Simulation summary

formula & space group & case & experimental value & functional & remark & result \\
\hline
MgZn2Se3 & I-4m2 & - & - & SevenNet-l3i5 (machine-learned potential) & - & compression modulus 51 GPa \\
rhombohedral Fe$_{3}$Co$_{2}$Al$_{3}$ & R3m, no. 160 & pressurized to 3 GPa & - & AM05 & - & net spin moment 0.42 μ_B/atom \\
orthorhombic SiSe$_{2}$ & - & - & volume = 28.28 Å³/atom (diffraction) & r2SCAN+D3(BJ) & - & mean atomic volume 28.0 Å3/atom \\
Mn5InAl4 & P4/mmm & - & - & BLYP & - & net spin moment 1.12 μ_B/atom \\
NbCo2Ge & Fm-3m & - & - & SCAN & - & net spin moment 0.74 μ_B/atom \\
epsilon-Ti$_{2}$N & P4$_{2}$/mnm, no. 136 & (100) biaxial strain, ε = -1.2% & - & HSE & - & energy relative to the unstrained structure 3.307 meV per atom; ⟨σ$_{∥}$⟩ (tension positive) -3.778 GPa \\
orthorhombic Ca$_{3}$LaNP$_{2}$ & Immm, no. 71 & - & - & MACE-MPA-0+D3(BJ) (machine-learned potential) & - & compression modulus 64 GPa \\
hexagonal UIr$_{3}$B$_{2}$ & P6/mmm, no. 191 & - & volume = 13.24 Å³/atom (diffraction) & OFR2 & - & mean atomic volume 13.4 Å3/atom \\
monoclinic PbH$_{3}$BCl$_{5}$NSi & P2$_{1}$/m, no. 11 & - & - & rVV10 & - & mean atomic volume 21.0 Å3/atom \\
orthorhombic InNbF$_{5}$ & Imma, no. 74 & - & - & GGA-PBEsol & - & enthalpy of formation -2.58 eV per atom \\
monoclinic Be$_{2}$Si$_{2}$P$_{3}$Bi & C2, no. 5 & - & - & r²SCAN & - & theoretical density 4.147 g/cm3; nearest-neighbor distance averaged over all atoms 2.238 angstrom; a 11.83 angstrom; unit cell dimension b 5.319 angstrom; c-axis lattice parameter 5.342 angstrom; conventional-cell β 116.3 deg \\
trigonal TaMo$_{4}$S$_{6}$Se$_{4}$ & P3m1, no. 156 & - & - & HSE & - & density of states within about 0.4 eV of the Fermi energy 0.333 states/eV per atom \\
monoclinic As$_{2}$SeSBr$_{2}$ & Pm, no. 6 & - & - & r2SCAN+D3(BJ) & - & hole effective mass (harmonic mean over directions) 1.128 m0 \\
Ti4FeC2N3 & R3m & - & - & PET-OMat-S (machine-learned potential) & - & enthalpy of formation -1.05 eV per atom \\
tetragonal Sn$_{3}$Ge & I-42d, no. 122 & - & - & MACE-MPA-0 (machine-learned potential) & - & mean atomic volume 26.0 Å3/atom \\
rhombohedral CoGaB$_{2}$O$_{6}$ & R-3, no. 148 & ferromagnetic configuration & - & SOGGA11 & - & calculated electronic band gap 0.00 eV \\
cubic Ir$_{7}$Hg & Fm-3m, no. 225 & (111)-plane biaxial strain: -1.5%, cell clamped out of plane & - & r²SCAN & - & density of states within about 0.2 eV of the Fermi energy 0.928 states/eV per atom; energy relative to the unstrained structure 17.30 meV per atom; ⟨σ$_{∥}$⟩ (tension positive) -12.89 GPa \\
BaSnF6 & Fm-3m & +1.6% biaxial strain in the (111) plane & - & r²SCAN & - & CBM effective mass 0.73 m0 \\
tetragonal CuReO$_{4}$ & I4$_{1}$cd, no. 110 & - & - & MACE-MPA-0+D3(BJ) (machine-learned potential) & - & G$_{VRH}$ 10.66 GPa; Hill-averaged Young's modulus 29.43 GPa; elastic stiffness constant C$_{11}$ 60.15 GPa; elastic stiffness constant C$_{12}$ 20.76 GPa; elastic stiffness constant C$_{13}$ 39.63 GPa; elastic stiffness constant C$_{33}$ 56.51 GPa \\
1T-ZrTe$_{2}$ & - & -1% uniaxial deformation along [11-20] & unstrained ZrTe2 (P-3m1): a = 3.956, c = 6.657 Å, density = 6.38 g/cm³ & r2SCAN+D3(BJ) & - & a 3.979 angstrom; c-axis lattice parameter 6.720 angstrom; theoretical density 6.282 g/cm3; nearest-neighbor distance averaged over all atoms 2.897 angstrom; d$_{min}$(Te–first shell) 2.897 angstrom; largest Te–ligand distance in the first coordination shell 2.904 angstrom \\
tetragonal Cr$_{3}$Re$_{4}$ & I4/mmm, no. 139 & [100]–[001] shear strain: +2.25% & - & MS2 & - & calculated electronic band gap 0.00 eV \\
trigonal W$_{2}$Ru$_{7}$Co & P3m1, no. 156 & - & - & BLYP & - & net spin moment 0.04 μ_B/atom \\
rhombohedral TlAgMnSnI$_{6}$ & R3, no. 146 & - & - & HSE & - & calculated electronic band gap 2.48 eV \\
PuGa2 & P6/mmm & - & - & DFT-LDA & doubtful: it relaxed to a cell whose proportions differ from the given one's by over 8% & mean atomic volume 17.9 Å3/atom \\
orthorhombic MgSc$_{5}$Ni$_{3}$Au$_{3}$ & Imm2, no. 44 & - & - & vdW-DF-cx & - & density of states within about 0.4 eV of the Fermi energy 0.649 states/eV per atom \\
YNiZn4 & F-43m & - & - & GGA-PBEsol & - & density of states within about 0.2 eV of the Fermi energy 0.658 states/eV per atom \\
cubic MgLa$_{3}$Fe & Pm-3m, no. 221 & - & - & r²SCAN & - & density of states within about 0.2 eV of the Fermi energy 1.041 states/eV per atom \\
trigonal Sr$_{3}$Mg$_{2}$Ag$_{2}$Sb$_{4}$ & P-3m1, no. 164 & same cell size and shape as Sr$_{3}$Mg$_{2}$Ag$_{2}$As$_{4}$ & - & r²SCAN & - & G$_{VRH}$ 41.39 GPa; Hill-averaged Young's modulus 107.3 GPa; elastic stiffness constant C$_{11}$ 167.7 GPa; elastic stiffness constant C$_{12}$ 87.14 GPa; elastic stiffness constant C$_{13}$ 54.19 GPa; elastic stiffness constant C$_{33}$ 102.1 GPa \\
hexagonal ZrMnGaC & P-6m2, no. 187 & same cell size and shape as TiMnGaC & - & r²SCAN & - & density of states within about 0.2 eV of the Fermi energy 0.561 states/eV per atom; degree of spin polarisation around E$_{F}$ -36.83 %; largest atomic spin magnetic moment 1.792 μ_B \\
cubic LiTiRhPb & F-43m, no. 216 & - & - & PET-OMat-S (machine-learned potential) & - & G$_{VRH}$ 40.66 GPa; Hill-averaged Young's modulus 109.4 GPa; elastic stiffness constant C$_{11}$ 152.0 GPa; elastic stiffness constant C$_{12}$ 100.5 GPa; elastic stiffness constant C$_{44}$ 55.19 GPa; Hill-averaged Poisson ratio 0.345 \\
orthorhombic Mg$_{2}$HfZrRh$_{2}$Ga$_{2}$ & Fmm2, no. 42 & - & - & BEEF-vdW & - & enthalpy of formation -0.51 eV per atom \\
trigonal TiPt$_{2}$S$_{3}$Se$_{3}$ & P3m1, no. 156 & (0001) biaxial strain, ε = +0.8% & - & HSE06+D3 & - & a 3.596 angstrom; c-axis lattice parameter 16.74 angstrom; theoretical density 6.832 g/cm3; nearest-neighbor distance averaged over all atoms 2.440 angstrom; d$_{min}$(Pt–first shell) 2.397 angstrom; largest Pt–ligand distance in the first coordination shell 2.463 angstrom \\